First-principles data

Crystal	Symmetry	Case	Method	Remark	Result	measured
AgCsTe	P63/mmc	-	r2SCAN+rVV10	-	bulk modulus B0 28 GPa	-
CdRbAs	P63/mmc	-	DFT (r2SCAN)	-	formation enthalpy -0.53 eV per atom	-
InCsF3	Fm-3m	-	DFT (r2SCAN)	-	net magnetization 0.00 μB per atom	-
Zr2SbN2	I4/mmm	-	r2SCAN+rVV10	-	formation enthalpy -1.42 eV per atom	-
PbCs2Br4Cl2	I4/mmm	-	r2SCAN+rVV10	-	ρ_calc 4.67 g/cm^3; cohesion energy 2.90 eV per atom	-
KLa2NbO6	C2/m	-	DFT (r2SCAN)	-	ρ_calc 5.32 g/cm^3; energy above the lowest-energy combination of other phases -32 meV atom⁻¹; cohesion energy 6.51 eV per atom	-
Fr2GeH6	Fm-3m	-	DFT (r2SCAN)	-	net magnetization 0.00 μB per atom	-
Rb2SF6	C2/m	-	DFT (r2SCAN)	-	formation enthalpy -2.28 eV per atom	-
Hf5Sc2O13	P1	compare: mixture	PBE against the same mixture	-	energy above the competing phase assemblage with the Perdew-Burke-Ernzerhof functional 35 meV atom⁻¹	-
Pd3P2S8	P-3m1	-	DFT (r2SCAN)	-	average volume per atom 24.3 Å³/atom	volume 22.54 Å³/atom (diffraction)
RaBaSiS4	Pnma	-	r2SCAN+rVV10	-	ρ_calc 4.45 g/cm^3; energy above the lowest-energy combination of other phases 43 meV atom⁻¹; cohesion energy 4.86 eV per atom	-
CoCsO2	Fdd2	-	hybrid DFT (HSE06)	-	calculated energy gap 3.15 eV	-
BeRu4V2As	P4/mmm	-	DFT (r2SCAN)	-	net magnetization 0.00 μB per atom	-
rock-salt EuTe	Fm-3m	-	r2SCAN+rVV10	-	max. atomic moment 6.89 μB; Js 1.18 T; energy by which FM order is favored over the best competing order 11 meV per magnetic atom	ordered moment 6.94 μB (NaCl type, for Eu, extrapolated to 0 K)
CuBiP2Se6	P-31c	-	r2SCAN+rVV10	-	weight loss as selenium in the first decomposition step 4.9 %	-
cementite (Fe3C)	Pnma	-	DFT (r2SCAN)	-	ρ_calc 7.72 g/cm^3; energy above the lowest-energy combination of other phases 157 meV atom⁻¹; cohesion energy 5.25 eV per atom; electronic density of states at the Fermi level N(EF) 0.62 per eV per atom	density 7694 kg/m³, or 7.694 g/cm³ (298 K)
SrNa2AsH	P4/mbm	-	an optimally tuned hybrid (PBE-based, with a spin-orbit correction)	-	excess of the minimum direct energy gap over Eg as predicted by the optimally tuned hybrid 0.00 eV	-
CuCs5Sb2	R-3m	-	DFT (r2SCAN)	-	formation enthalpy -0.49 eV per atom	-
Sr2VWO6	I4/m	-	r2SCAN+rVV10	-	max. atomic moment 1.69 μB; Js 0.00 T; unsigned degree of spin polarisation at EF 0.0 %; energy by which FM order is favored over the best competing order -181 meV per magnetic atom	-
BeSm2SrO5	Pmc21	-	hybrid DFT (HSE06)	4f levels left out	calculated direct band gap 5.58 eV	-
fergusonite LuNbO4	C2/c	-	the Bethe-Salpeter equation (on r2SCAN's bands)	-	lowest singlet exciton binding energy from the Bethe–Salpeter equation 1.014 eV; splitting between the lowest singlet and the lowest bright exciton 485 meV; energy difference ΔE between the first non-dark singlet state and the lowest singlet state 82 meV; total oscillator strength per unit volume of the lowest-energy bright exciton 0.25 per nm³; oscillator strength f of the lowest-energy bright exciton, maximized over light polarization 0.8 per nm³; exciton singlet–triplet splitting 140.4 meV	-
WO2I2	Imm2	-	r2SCAN+rVV10	-	calculated energy gap 0.23 eV	-
Y3Ag3Sn2Se8	R-3m	-	r2SCAN+rVV10	-	average volume per atom 24.5 Å³/atom	-
B2SeS	R-3m	-	r2SCAN+rVV10	-	formation enthalpy -0.33 eV per atom	-